TaMoTe4, nanosheet by GGA-PBEsol → electronic density of states near the Fermi level (within about 0.2 eV) 0.732 states/eV per atom, in-plane ⟨Y2D⟩ 60.20 N/m
NiPS3, nanosheet, +4.5% biaxial strain in its plane by WC (remark: doubtful) → electronic density of states near the Fermi level (within about 0.2 eV) 0.671 states/eV per atom
Pd3In2AlI2 (I-4m2, no. 119) by GGA-PBE → electronic density of states near the Fermi level (within about 0.2 eV) 0.274 states/eV per atom
Co2CuAl (P3m1) by LAK → electronic density of states near the Fermi level (within about 0.2 eV) 0.515 states/eV per atom, mean Fermi speed 3.522 10⁵ m/s, DOS spin polarization near EF -41.98 %, maximum spin magnetic moment on a single atom 2.038 Bohr magnetons
VNF (Cmmm, no. 65) by r2SCAN+D3(BJ) (remark: not the ground state) → electronic density of states near the Fermi level (within about 0.2 eV) 0.132 states/eV per atom, DOS spin polarization near EF 100 %, maximum spin magnetic moment on a single atom 1.191 Bohr magnetons
L12 Fe3Ga, -2.4% uniaxial strain along [001], other dimensions held by GGA-PBE → electronic density of states near the Fermi level (within about 0.2 eV) 0.482 states/eV per atom, DOS spin polarization near EF -20.57 %, maximum spin magnetic moment on a single atom 2.386 Bohr magnetons, strain energy Es 4.497 meV per atom, uniaxial stress (tension positive) -4.844 GPa [experiment: unstrained Fe3Ga (Fm-3m): ordered moment 2.5 μB (for Fe)]
rocksalt NbC (Fm-3m, no. 225) by PW91 → electronic density of states near the Fermi level (within about 0.2 eV) 0.376 states/eV per atom, mean Fermi speed 7.934 10⁵ m/s, Hill shear modulus 209.1 GPa, aggregate Young's modulus Y (VRH) 509.3 GPa, stiffness matrix element C11 659.9 GPa, stiffness matrix element C12 121.5 GPa [experiment: shear modulus 188 GPa (B1, 300 K), Young's modulus 580 GPa, C11 620 GPa (rock salt, single crystal), C12 200 GPa (rock salt, single crystal)]
Ti2Cl3I3 (Pm, no. 6), +0.75% uniaxial strain along [010] by PBE+D3(BJ) (remark: doubtful) → electronic density of states near the Fermi level (within about 0.2 eV) 0.505 states/eV per atom, DOS spin polarization near EF 32.63 %
alpha-Sn, +1.6% uniaxial strain along [001], other dimensions held by PW91 → electronic density of states near the Fermi level (within about 0.2 eV) 0.072 states/eV per atom
ScB3N4 (Imm2, no. 44), on the lattice of AlB3N4 by optB88-vdW → electronic density of states near the Fermi level (within about 0.2 eV) 0.125 states/eV per atom
MnP-type PtGe (Pnma, no. 62), +1% uniaxial strain along [010] by GGA-PBE → electronic density of states near the Fermi level (within about 0.2 eV) 0.276 states/eV per atom, strain energy Es 0.683 meV per atom, uniaxial stress (tension positive) 1.062 GPa
WMo6 (Fmmm, no. 69), +2.25% biaxial strain in the (001) plane, other dimensions held by GGA-PBEsol → electronic density of states near the Fermi level (within about 0.2 eV) 0.580 states/eV per atom, strain energy Es 28.95 meV per atom, average in-plane stress (σxx + σyy)/2 (tensile > 0) 13.08 GPa
HfNbN2 (P4/mmm, no. 123), +2% uniaxial strain along [100] by GGA-PBE → electronic density of states near the Fermi level (within about 0.2 eV) 0.433 states/eV per atom
CsCuSnN2 (P-4m2, no. 115) by PBE+D3 (remark: doubtful) → electronic density of states near the Fermi level (within about 0.2 eV) 0.235 states/eV per atom
Ti3S2Se4 (P-3m1, no. 164) by LDA (VWN) → electronic density of states near the Fermi level (within about 0.2 eV) 0.309 states/eV per atom
Ti2S3Se (P3m1, no. 156) by LDA (remark: doubtful) → electronic density of states near the Fermi level (within about 0.2 eV) 0.360 states/eV per atom
TaS2, nanosheet, -1.6% biaxial strain in its plane by r²SCAN → electronic density of states near the Fermi level (within about 0.2 eV) 0.710 states/eV per atom, strain energy Es 9.580 meV per atom, average in-plane stress (tensile positive) -2.895 N/m
VFe (Pm-3m, no. 221) by WC → electronic density of states near the Fermi level (within about 0.2 eV) 1.366 states/eV per atom, mean Fermi speed 2.759 10⁵ m/s, DOS spin polarization near EF 60.32 %, maximum spin magnetic moment on a single atom 0.783 Bohr magnetons [experiment: ordered moment 1.14 μB (CsCl type, ordered, for Fe, approximate, derived from sublattice moments of 80% ordered sample)]
TiSi (Cmmm, no. 65) by GGA-PBE → electronic density of states near the Fermi level (within about 0.2 eV) 0.567 states/eV per atom
fluorite-type PtAl2 (Fm-3m) by GGA-PBEsol → electronic density of states near the Fermi level (within about 0.2 eV) 0.391 states/eV per atom, mean Fermi speed 9.925 10⁵ m/s
TaTi3Si3Ge (Pm, no. 6) by optB88-vdW → electronic density of states near the Fermi level (within about 0.2 eV) 0.608 states/eV per atom
VNbCN (R3m, no. 160), -0.8% biaxial strain in the (0001) plane by r2SCAN+rVV10 → electronic density of states near the Fermi level (within about 0.2 eV) 0.411 states/eV per atom, mean Fermi speed 4.700 10⁵ m/s
Ge2C (P-3m1, no. 164) by r²SCAN → electronic density of states near the Fermi level (within about 0.2 eV) 0.195 states/eV per atom
cubic ReO3 (Pm-3m, no. 221) by LDA (remark: doubtful) → electronic density of states near the Fermi level (within about 0.2 eV) 0.205 states/eV per atom
W (Im-3m) by revPBE → electronic density of states near the Fermi level (within about 0.2 eV) 0.456 states/eV per atom, mean Fermi speed 8.016 10⁵ m/s
L12 Pd3Au, +1% biaxial strain in the (110) plane by RPBE → electronic density of states near the Fermi level (within about 0.2 eV) 1.295 states/eV per atom
Co (Im-3m, no. 229) by LDA → electronic density of states near the Fermi level (within about 0.2 eV) 1.528 states/eV per atom, mean Fermi speed 2.999 10⁵ m/s, DOS spin polarization near EF -80.70 %, maximum spin magnetic moment on a single atom 1.699 Bohr magnetons [experiment: Co (Im-3m): ordered moment 1.7 μB (film, for Co)]
tetrataenite (NiFe), +3% biaxial strain in the (100) plane, other dimensions held by GGA-PBEsol → electronic density of states near the Fermi level (within about 0.2 eV) 0.660 states/eV per atom, mean Fermi speed 4.518 10⁵ m/s, DOS spin polarization near EF -44.67 %, maximum spin magnetic moment on a single atom 2.628 Bohr magnetons, strain energy Es 28.80 meV per atom, average in-plane stress (σxx + σyy)/2 (tensile > 0) 13.51 GPa [experiment: unstrained NiFe (alloy, Fm-3m): ordered moment 2.6 μB (for Fe, neutron diffuse scattering)]
NbPtS4 (C2/m, no. 12), at 1 GPa by r2SCAN+rVV10 → electronic density of states near the Fermi level (within about 0.2 eV) 0.594 states/eV per atom
HfVH3 (Cmcm, no. 63) by optB88-vdW → electronic density of states near the Fermi level (within about 0.2 eV) 0.546 states/eV per atom, DOS spin polarization near EF 24.81 %, maximum spin magnetic moment on a single atom 0.514 Bohr magnetons
Sn2Si3C5 (R3m), on the lattice of Ge2Si3C5 by optB88-vdW → electronic density of states near the Fermi level (within about 0.2 eV) 0.135 states/eV per atom
CrB-type CaSi (Cmcm, no. 63) by GGA-PBE → electronic density of states near the Fermi level (within about 0.2 eV) 0.458 states/eV per atom